DFT results

La3Zn2 (I4/mmm) by HSE06 hybrid DFT → enthalpy of formation -0.3 eV per atom
NiInGe (No. 216) by optB88-vdW → enthalpy of formation -0.1 eV per atom
CsAg3Br4 (Pm-3m) by HSE06 hybrid DFT → theoretical band gap 2.0 eV
InScCu2O2Te2 (No. 99), P = 10 GPa by HSE06 hybrid DFT → theoretical band gap 0.0 eV
YRhNiIn (Imm2) by SevenNet-l3i5 (machine-learned potential) → frequency of the highest optical mode at Γ in the computed cell 170.0 cm⁻¹
K2AuF (No. 166) by DFT (PBEsol) → elastic stiffness c13 16.85 GPa, elastic stiffness c33 43.06 GPa, elastic stiffness c44 15.61 GPa, Poisson's ratio (Voigt–Reuss–Hill average) 0.309, longitudinal acoustic velocity (polycrystalline average) 2.581 km s⁻¹, v_t (polycrystal) 1.356 km s⁻¹
rock-salt CdS (Fm-3m), -1% uniaxial strain along [111] by PBEsol on HSE06 bands+SOC → μ_n (directional avg., T = 300 K) 196.5 cm²/Vs, μ_e along the stress axis at 300 K 195.5 cm²/Vs, mean electron mobility transverse to the applied stress at 300 K 196.9 cm²/Vs [measured: CdS (P63mc): electron mobility = 300 cm²/(V s) (1.4e+17 carriers per cm³, 300 K, Hall mobility, d.c. Hall effect)]
Ba2AgPO6 (No. 87) by DFT (PBEsol) → lowest optical phonon frequency at Γ (imaginary shown as negative) 70.24 cm⁻¹